GAM gives Ba2LaNbO6 (C2/m) a computed E<sub>gap</sub> of 3.19 eV. Experimentally, unstrained InN (P63mc) has a volume of 15.39 Å³/atom (diffraction). PBEsol predicts that zinc blende indium mononitride (-2.4% biaxial strain in the (001) plane) has a V/N of 15.2 Å^3/atom. LDA predicts that zirconium(IV) telluride (ZrTe<sub>2</sub>) (R-3m, No. 166) (-1% biaxial strain in the (0001) plane) (remark: without LO-TO splitting) has a highest optical phonon frequency at Γ of 219 cm⁻¹. PET-MAD-S 1.6 (machine-learned potential) gives Ti<sub>2</sub>Ge<sub>3</sub>C<sub>5</sub> (P3m1, No. 156) a Hill shear modulus of 93.45 GPa, an E<sub>Hill</sub> of 235.2 GPa, an elastic constant C<sub>11</sub> of 310.5 GPa, an elastic constant C<sub>12</sub> of 80.04 GPa, an elastic constant C<sub>13</sub> of 91.13 GPa and an elastic constant C<sub>33</sub> of 316.1 GPa.